First-principles data

| crystal | symmetry | system | functional | remark | result | measured |
|---|---|---|---|---|---|---|
| ReSSe | P6̄m2, No. 187 | - | rVV10 | - | N(E) within ~0.2 eV of EF 0.815 states/eV per atom | - |
| Mo4S3Se4Te | Cm | - | r2SCAN+D3(BJ) | - | cell volume per atom 20.1 Å³ per atom | - |
| HgZn₃Se₂Te₂ | Pmm2, No. 25 | uniaxial strain ε = +1.5% along [100] | DFT (PBEsol) | - | lattice parameter a 4.274 Å; b-axis length 4.231 Å; c lattice constant 11.86 Å; mass per unit volume 6.272 g cm⁻³; average distance from each atom to its closest neighbor 2.544 Å; minimum first-shell coordination distance d_min of Zn 2.490 Å | - |
| Tl₂MnGeTe₄ | I4̄2m, No. 121 | ε_biax = +2.4% in the (001) plane, all other strains zero | RPBE | - | maximum local spin moment 4.456 μ_B | - |
| 4H-Si | - | - | DFT (r2SCAN) | - | Voigt–Reuss–Hill shear modulus 68.80 GPa; VRH-averaged elastic modulus E 167.1 GPa; elastic stiffness c11 198.1 GPa; elastic stiffness c12 54.57 GPa; elastic stiffness c13 38.55 GPa | Si (Fd-3m): shear modulus 64.1 GPa; Si (phase not stated): Young's modulus 164 GPa (polycrystal, indentation modulus, as-grown fluidized-bed granules, nanoindentation) |
| Ca4CBr4 | I4/mmm | on the lattice of Ca4CCl4 | DFT (PBEsol) | - | electron effective mass m* 0.24 m₀ | - |
| MgCdPI | P3m1 | - | PET-OMAD-S+D3(BJ) (machine-learned potential) | without LO-TO splitting | top zone-centre optical mode 399 1/cm | - |
| 2H-CuGaO₂ | P6₃/mmc, No. 194 | ε_biax = -1% in the (0001) plane | HSE06+D3(BJ)-ATM | - | calculated direct band gap 3.543 eV | CuGaO2 (Pna21): optical gap 1.47 eV (at an unstated temperature, by diffuse reflectance, on a powder) |
| BiSbTe₃ | P2₁/m, No. 11 | - | PET-OMAD-S+D3(BJ) (machine-learned potential) | - | ΔE relative to the P2/m configuration -0.322 meV atom⁻¹ | - |
| HfZrNb₂S₈ | C2/m, No. 12 | - | DFT (r2SCAN) | - | cell volume per atom 21.6 Å³ per atom | - |
| ordered Si₀.₅Ge₀.₅ | Imm2, No. 44 | ε_biax = -1% in the (001) plane | DFT (PBE) | - | cell volume per atom 23.1 Å³ per atom | - |
| SnSiC2 | R3m | +2.4% biaxial strain in the (0001) plane | PBE0@PBE | - | calculated band gap 2.49 eV | - |
| Al5P3As2 | R3m | - | MACE-MPA-0 (machine-learned potential) | - | Voigt–Reuss–Hill shear modulus 40.01 GPa; VRH-averaged elastic modulus E 104.6 GPa; elastic stiffness c11 152.8 GPa; elastic stiffness c12 63.72 GPa; elastic stiffness c13 53.92 GPa; elastic stiffness c33 166.6 GPa | - |
| SbGaAs₂ | R3m, No. 160 | - | MACE-MPA-0 (machine-learned potential) | - | cell volume per atom 28.7 Å³ per atom | - |
| CdCuO₂ | R3m, No. 160 | uniaxial strain ε = +0.5% along [0001] | optB86b-vdW | - | cell volume per atom 13.8 Å³ per atom | - |
| hexagonal ZnIn₂S₄ | P6₃mc, No. 186 | uniaxial strain ε = -2% along [11̄00] | HSE06+D3(BJ)-ATM | - | calculated band gap 0.96 eV | unstrained ZnIn2S4 (hexagonal, P63mc): band gap 2.5 eV (powder, 300 K, UV-Vis diffuse reflectance) |